compound & space group & system & experiment & functional & remark & result \\
\hline
CuCa$_2$SrBa & P4/mmm, no. 123 & - & - & DFT (PBEsol) & - & density of states within about 0.2 eV of the Fermi level 1.013 states/eV per atom; shear modulus (Hill average) 10.68 GPa; Young's modulus (Hill average) 27.12 GPa; elastic constant C11 34.62 GPa; elastic constant C12 13.76 GPa; elastic constant C13 10.50 GPa \\
CuLaAg$_2$ & F$\bar{4}$3m, no. 216 & - & - & WC & - & computed band gap 0.00 eV \\
WMoSc$_2$Mg$_2$O$_8$ & C2/m, no. 12 & P = 5 GPa & - & hybrid DFT (HSE06) & not the ground state & longest distance from Mg to its first shell of neighbours 1.964 Å; change in volume -2.856 % \\
LaGe & Pnma & - & LaGe (Cmcm): volume 26.46 Å³/atom (diffraction) & PET-OMAD-S (machine-learned potential) & - & volume 26.1 Å³/atom \\
W$_3$Te$_4$ & P6$_3$/m, no. 176 & - & - & DFT (r2SCAN) & without LO-TO splitting & highest zone-center phonon 206 cm-1 \\
GaB3N4 & P-43m & - & - & B3LYP & - & bulk modulus 311 GPa \\
wurtzite ZnTe & P6$_3$mc, no. 186 & +3% (11$\bar{2}$0) biaxial strain & unstrained ZnTe (F-43m): highest zone-centre phonon 176.8 cm⁻¹ (inelastic neutron scattering at room temperature) & MACE-MPA-0 (machine-learned potential) & without LO-TO splitting & highest zone-center phonon 158 cm-1 \\
NbZr$_2$C$_2$ & C2/c, no. 15 & - & - & DFT (r2SCAN) & - & density 6.671 g/cm³; mean distance to the nearest neighbour 2.215 Å; lattice constant a 5.611 Å; lattice constant b 9.966 Å; lattice constant c 5.604 Å; β of the conventional cell 108.0 ° \\
AuSr & R$\bar{3}$m, no. 166 & - & - & r2SCAN+SOC & - & formation energy -0.65 eV/atom \\
Cu$_2$V$_3$ & I4/mmm, no. 139 & P = 9 GPa & - & r2SCAN+D3(BJ) & - & volume 11.8 Å³/atom \\
PtMn$_2$B$_2$ & Cmmm, no. 65 & - & - & DFT (r2SCAN) & - & volume 10.5 Å³/atom \\
AlLu$_3$N & Pm$\bar{3}$m, no. 221 & - & - & DFT (r2SCAN) & - & Poisson's ratio (Hill average) 0.195; longitudinal speed of sound in a polycrystal 4.773 km/s; transverse speed of sound in a polycrystal 2.939 km/s; elastic Debye temperature 357.3 K \\
Zr2Hf3TiO2 & Imm2 & - & - & DFT (r2SCAN) & - & formation energy -1.49 eV/atom \\
ZnMg$_3$Si$_2$O$_8$ & Cm, no. 8 & [001] axis strained uniaxially by +1% & - & TASK & - & computed smallest direct gap 5.796 eV \\
ZrTi$_4$ & I4/m, no. 87 & - & - & hybrid DFT (HSE06) & - & volume 18.5 Å³/atom \\
AlGaP$_2$ & C2/m, no. 12 & P = 2 GPa & - & DFT (PBEsol) & - & volume 20.1 Å³/atom \\
fluorite-type LaH$_2$ & Fm$\bar{3}$m, no. 225 & +3% (110) biaxial strain & unstrained LaH2 (Fm-3m): volume 15.09 Å³/atom (diffraction) & DFT (PBEsol) & - & volume 15.2 Å³/atom \\
Pb$_5$SSe$_2$Te$_2$ & R3m, no. 160 & - & - & DFT (r2SCAN) & - & volume 30.9 Å³/atom \\
BiYLa & P4/nmm, no. 129 & - & - & DFT (PBEsol) & - & volume 31.4 Å³/atom \\
AuZn5 & P-62m & -1% biaxial strain in the (0001) plane & - & DFT-LDA & - & density of states within about 0.2 eV of the Fermi level 0.197 states/eV per atom \\
CuNiSr$_2$Sb$_2$ & P$\bar{6}$m2, no. 187 & - & - & PBEsol+DMFT & - & computed band gap 0.00 eV \\
K4GaBr5 & I4 & - & - & DFT (r2SCAN) & - & electron effective mass 0.63 m_e \\
Co$_2$SiGe$_2$ & P$\bar{3}$m1, no. 164 & - & - & HSE12s+SOC & - & computed band gap 0.00 eV \\
TiSiO$_4$ & Cmmm, no. 65 & - & - & DFT (PBEsol) & without LO-TO splitting & highest zone-center phonon 849 cm-1 \\
Ru$_3$Ta & Pm$\bar{3}$m, no. 221 & - & - & r2SCAN+rVV10 & - & density of states within about 0.4 eV of the Fermi level 1.069 states/eV per atom \\
NiTaGe & Pnma, no. 62 & - & - & vdW-DF-cx & - & density of states within about 0.4 eV of the Fermi level 0.556 states/eV per atom \\
Ti4RuAg & P4/mmm & - & - & DFT (PBEsol) & - & lowest optical phonon at the zone centre (negative if imaginary) 91.32 cm⁻¹; resistivity from phonons at 300 K (in the basal plane) 14.26 μΩ cm; resistivity from phonons at 300 K (along c) 32.62 μΩ cm; electron-phonon coupling constant λ 0.194; electrons' mean free path at 300 K 10.31 nm \\
LiSbS & P21/m & - & - & rVV10 & - & bulk modulus 30 GPa \\
POF & P2$_1$, no. 4 & - & - & DD-RSH-CAM & - & computed smallest direct gap 7.602 eV \\
TaHfGe & Ima2, no. 46 & - & - & MACE-MPA-0 (machine-learned potential) & - & shear modulus (Hill average) 79.14 GPa; Young's modulus (Hill average) 206.2 GPa; Poisson's ratio (Hill average) 0.303; longitudinal speed of sound in a polycrystal 4.587 km/s; transverse speed of sound in a polycrystal 2.440 km/s; elastic Debye temperature 309.8 K \\
SnAlSr & P$\bar{6}$m2, no. 187 & - & - & RPA@r2SCAN & - & formation energy -0.49 eV/atom \\
Sr6S5Se & C2/m & +2.25% biaxial strain in the (001) plane & - & DFT (r2SCAN) & - & energy relative to the unstrained cell 8.049 meV/atom; mean in-plane stress, positive in tension 1.986 GPa \\